DFT results

Compound & Space group & Case & Functional & Remark & Highest phonon wavenumber at q = 0 (without LO–TO splitting) [cm^-1] & expt. \\
\hline
rhombohedral Sc$_3$Sb$_2$ & R$\bar{3}$m, no. 166 & cell parameters taken from Sc$_3$Bi$_2$ & PET-OMAD-S (machine-learned potential) & without LO-TO splitting & 267 & - \\
monoclinic Sr$_2$H$_4$SeS$_3$ & Cm, no. 8 & ε = -3% along [001], all other strain components zero & PET-OMat-S+D3(BJ) (machine-learned potential) & without LO-TO splitting & 2615 & - \\
trigonal MnTe$_2$ & P$\bar{3}$m1, no. 164 & - & BEEF-vdW & without LO-TO splitting & 213 & MnTe2 (Pa-3): highest zone-centre phonon 183 cm⁻¹ (single crystal, polarised Raman scattering) \\
tetragonal Al$_5$P$_2$As$_3$ & I$\bar{4}$m2, no. 119 & at a pressure of 1.5 GPa & r2SCAN & without LO-TO splitting & 459 & - \\
Gd3RhZn2 & P4/mmm & - & HSE06 & without LO-TO splitting & 136 & - \\
t-ZrO$_2$ & - & uniaxial strain ∥ [001]: +1% & r2SCAN & without LO-TO splitting & 644 & unstrained ZrO2 (tetragonal, P42/nmc): highest zone-centre phonon 648 cm⁻¹ (powder, Raman spectroscopy) \\
In4PN2Sb & Pm & - & HSE06 & without LO-TO splitting & 510 & - \\
tetragonal Cu$_3$Ti & I4/mmm, no. 139 & cell parameters taken from TiAl$_3$ & PBEsol & without LO-TO splitting & 178 & - \\
tetragonal Pt$_2$KAs$_2$ & I4/mmm, no. 139 & cell parameters taken from KCo$_2$As$_2$ & PET-OMat-S (machine-learned potential) & without LO-TO splitting & 251 & - \\
MgZn3Se4 & P-43m & - & PET-MAD-S 1.6 (machine-learned potential) & without LO-TO splitting & 304 & - \\
monoclinic TaZrMg$_2$N$_4$ & P2/m, no. 10 & - & PBEsol & without LO-TO splitting & 657 & - \\
tetragonal SnIn$_2$MgAs$_4$ & I$\bar{4}$2m, no. 121 & +0.5% equibiaxial strain in (001) & PBEsol & without LO-TO splitting & 283 & - \\
Ca2CdTe3 & P-3m1 & - & PBEsol & without LO-TO splitting & 219 & - \\
HgZn3SeTe3 & R3m & - & r2SCAN & without LO-TO splitting & 216 & - \\
trigonal Cu$_2$GeSe$_3$ & P31m, no. 157 & - & PET-MAD-S 1.6 (machine-learned potential) & without LO-TO splitting & 252 & - \\
SrAuCuSi2 & I-4m2 & - & PET-OMAD-S (machine-learned potential) & without LO-TO splitting & 371 & - \\